Simulation summary

rVV10 gives a two-dimensional structure of CuAsO₂ [P-1, #2] (3 monolayers) a cleavage energy of 0.43 J/m2.
r²SCAN predicts that a Sb atom occupying a Te lattice site (SbTe) (site 3 of 5) in a sheet of In₂Ga₄Te₅Se (1 in every 15 substituted) has a lattice constant a of 4.102 Å, a lattice constant b of 24.11 Å, a height between the outermost atoms of 5.408 Å, a mean distance from the doped site to its 3 nearest neighbours of 2.835 Å and a change in area per atom of -0.980 %.
LDA predicts that In substituting for Al (6-fold site) in Pt2Al3 [P-3m1] (1 in 27) (remark: doubtful: it includes the strain energy of another functional's geometry) has a substitution energy of 1.42 eV.
HSEsol predicts that a neutral Cr-on-Fe antisite defect (CrFe) in CaTi2O4-type iron chromite (periodic cell with 42 atoms) (remark: doubtful) has a computed widest gap near the Fermi level of 2.474 eV. When undoped FeCr2O4 (Fddd) is measured, the band gap is 2.5 eV (single crystal, 10 K, optical conductivity onset from reflectivity).